DFT results

hexagonal LuTe (space group P63/mmc, hexagonal) by PBE+D3(BJ) => cell volume per atom 26.6 Å³/atom; vs experiment: LuTe (Fm-3m): volume 26.48 Å³/atom (diffraction)